## cubic Si4GeC3 (#215), neutral carbon vacancy, 32-atom cell, μ_i = μ_i(pure element)
PET-OMat-S (machine-learned potential) results
energy of formation: -0.61 eV

## FeSi-type RuSi (P213)
HSE results
remark: doubtful: the step to a band edge, which was taken from another method's bands, may not hold here
calculated energy gap: 0.66 eV
measured: band gap = 0.31 eV (activated resistivity)

## MoSTe, 2D form, at an in-plane biaxial strain of +1%
GGA-PBE results
remark: doubtful
electron affinity χ: 3.55 eV

## HfO2 (P42/nmc), (100) surface, 3.6 Å film
r²SCAN results
electron affinity χ: 1.99 eV
measured: HfO2 (phase not stated): electron affinity = 2.5 eV

## cuprite-type Ag2O, neutral hydrogen at an interstitial site, 24-site supercell, μ_O at the O-rich limit
GGA-PBE results
energy of formation: -0.11 eV

## (001)-oriented monoclinic GeSiN2O surface (#4), d_slab = 9.6 Å
r2SCAN+D3(BJ)-ATM results
surface energy per unit area: 1.80 J m⁻²

## cubic Laves phase CaAl2, neutral aluminum vacancy, 24-site supercell, μ_Ca at the Ca-rich limit
PBE+D3(BJ) results
remark: doubtful: it includes the strain energy of another functional's geometry
energy of formation: 1.11 eV

## B20 CoSi (P213), (001) surface, 11.0 Å film
MS2 results
remark: doubtful: it includes the strain energy of another functional's geometry
surface energy per unit area: 2.30 J m⁻²

## (100)-oriented orthorhombic Rb2SnO2 surface (#19), d_slab = 11.8 Å
GGA-PBEsol results
calculated E_g^dir: 1.965 eV

## orthorhombic BN (#42), 2D form, 3-layer
rev-vdW-DF2 results
electron affinity χ: 2.08 eV
measured: BN (cubic, F-43m): electron affinity = -0.3 eV

## (100)-oriented tetragonal Sc2Ni2Sn surface (#127), d_slab = 10.5 Å
GGA-PBE results
remark: doubtful: it includes the strain energy of another functional's geometry
surface energy per unit area: 1.40 J m⁻²

## (100)-oriented orthorhombic ZrGe surface (#62), d_slab = 14.2 Å
LDA results
surface energy per unit area: 2.40 J m⁻²

## Mn2AlB2 MAB phase (Cmmm)
GGA-PBEsol results
N(E) within ~0.4 eV of E_F: 0.598 states/eV per atom
spin polarisation in the vicinity of the Fermi level: 14.70 %
largest local magnetic moment (spin contribution): 0.362 μ_B
measured: ordered moment = 0.71 μB (for Mn, at 1.6 K, by neutron diffraction)

## CuInO2 (P3m1)
r²SCAN results
ΔH_f: -0.99 eV atom⁻¹

## triclinic In2Ga5As7 (#1), neutral arsenic-on-gallium antisite defect (site 3 of 5), 28-atom host supercell
r²SCAN results
largest local magnetic moment (spin contribution): 0.008 μ_B

## cubic ordered Zn0.5Cd0.5In2O4 (#216)
MACE-MPA-0+D3(BJ) (machine-learned potential) results
ΔH_f: -1.69 eV atom⁻¹